Computed values

## La2O2Te (space group I4/mmm, tetragonal)
r²SCAN+rVV10 results
E_form: -3.34 eV atom⁻¹

## Sr4SnO6 (space group R-3c)
evGW0 from r²SCAN results
Eg^dir (evGW₀): 5.60 eV

## Sr4Ni3O10 (space group P21/c), (010) surface, on: anion
r2SCAN meta-GGA results
E_ads(H) on an anion: -2.47 eV

## MgO8Si2Sr3 (space group C2/c, monoclinic)
r2SCAN meta-GGA results
mean atomic volume: 12.8 A^3/atom
measured: MgO8Si2Sr3 (P21/c): volume 12.78 Å³/atom (diffraction)

## AsN2Zr2 (space group C2/c, monoclinic)
r2SCAN meta-GGA results
E_form: -1.52 eV atom⁻¹

## AuBi4InO28Sn6Y4 (space group P1, triclinic)
r²SCANh results
calculated band-gap energy (incl. SOC): 2.54 eV
crystal density: 7.62 g cm⁻³
decomposition energy ΔEd (compound minus competing phases): 26 meV per atom

## GaLiSe2 (space group I-42d, tetragonal)
r²SCAN+rVV10 results
E_form: -1.04 eV atom⁻¹

## Nb20Co3Pt6Al (space group P2/m)
r2SCAN meta-GGA results
crystal density: 10.81 g cm⁻³
decomposition energy ΔEd (compound minus competing phases): 29 meV per atom
cohesive energy of the solid: 6.42 eV atom⁻¹
D(EF): 0.84 per eV per atom

## Cu3SbTe4 (space group I-42m, tetragonal)
r2SCAN meta-GGA results
net spin moment: 0.00 μ_B/atom

## CsCaSiTe3 (space group P-31m)
r²SCAN+rVV10 results
E_form: -1.09 eV atom⁻¹

## As3Br2ClZn6 (space group I212121, orthorhombic)
r2SCAN meta-GGA results
crystal density: 4.61 g cm⁻³
decomposition energy ΔEd (compound minus competing phases): 23 meV per atom
cohesive energy of the solid: 2.33 eV atom⁻¹

## GdNaOs3Si3 (space group P4/nmm, tetragonal)
BEEF-vdW results
mean atomic volume: 18.0 A^3/atom

## Sc6Ir2O (space group P21/c)
r2SCAN meta-GGA results
mean atomic volume: 18.6 A^3/atom

## BO2Tl (space group R-3c, rhombohedral)
r2SCAN meta-GGA results
net spin moment: 0.00 μ_B/atom

## In4Sr5 (space group C2/m, monoclinic)
r2SCAN meta-GGA results
net spin moment: 0.00 μ_B/atom

## (100) AcN surface (space group Fm-3m, cubic)
r²SCAN+rVV10 results
ionisation energy: 2.66 eV